Computed values

1. vanadium platinum silicide (V6PtSi) (space group Pm-3), -2.25% biaxial strain parallel to (001): DFT-PBE mean atomic volume 13.1 Å³ per atom
2. CdPbSSe (space group R3m): SevenNet-0 (machine-learned potential) mean atomic volume 25.2 Å³ per atom
3. Sr2GaSbO6 (space group Fm-3m), +2% biaxial strain parallel to (110): HSE06@PBE calculated energy band gap 2.40 eV; vs experiment: unstrained Sr2GaSbO6 (B-site ordered tetragonal double perovskite, I4/m): band gap 3.83 eV (powder, 300 K, diffuse reflectance)
4. cesium iodide (CsI) (space group Fm-3m), +3% biaxial strain parallel to (001): HSE06@PBE calculated energy band gap 4.78 eV; vs experiment: unstrained CsI (Pm-3m): optical gap 5.88 eV (9 K, three-photon spectroscopy)
5. ScIn2GaO6 (space group R3), -3.6% biaxial strain in the (0001) plane: SevenNet-l3i5 (machine-learned potential) mean atomic volume 11.7 Å³ per atom
6. Li2BaMgP2O8 (space group P-3m1): DFT-PBEsol formation energy from the elements -2.66 eV per atom
7. GaAlP2 (space group Cm): DFT-PBEsol energy per atom referenced to the Cm-ordered phase with 44% unlike pairs 0.610 meV atom⁻¹
8. Ru2GeSi (space group P21): DFT-PBE formation energy from the elements -0.43 eV per atom
9. lead germanide (PbGe11) (space group P3m1): PBE+SOC (remark: doubtful: it includes the strain energy of another functional's geometry) formation energy from the elements 0.11 eV per atom
10. vanadium tungsten selenide (VWSe4), freestanding sheet: WC near-Fermi-level density of states (DOS, window half-width ≈ 0.2 eV) 0.563 states/eV per atom, spin polarization around the Fermi energy -7.58 %, largest local spin magnetic moment μ_spin 0.453 μ_B
11. intermetallic FePd (space group R-3m), -3% biaxial strain parallel to (10-10): DFT-r2SCAN net spin moment 1.68 μ_B/atom; vs experiment: unstrained Fe0.5Pd0.5 (alloy, Fm-3m): saturation moment per atom 1.604 μB
12. RuCoNiSi6 (space group P3m1), +0.75% biaxial strain in the (0001) plane: PET-OMat-S (machine-learned potential) E_strain 0.787 meV atom⁻¹, mean in-plane normal stress in the tension-positive convention 1.240 GPa
13. ordered Ge0.2Si0.8C (space group R3m), at p = 1.5 GPa: vdW-DF-cx (remark: doubtful) near-Fermi-level density of states (DOS, window half-width ≈ 0.2 eV) 0.176 states/eV per atom
14. vanadium aluminum oxide (VAlO3) (space group R3c), AFM stacking of FM (0001) layers: PBE+U mean atomic volume 9.7 Å³ per atom
15. ordered PbHf0.5Ti0.5O3 (space group Pmm2): DFT-PBE (remark: doubtful) hole conductivity effective mass (directional harmonic mean) 0.562 m₀
16. La2Ni4Ge3P (space group P4mm): DFT-PBE mean atomic volume 17.0 Å³ per atom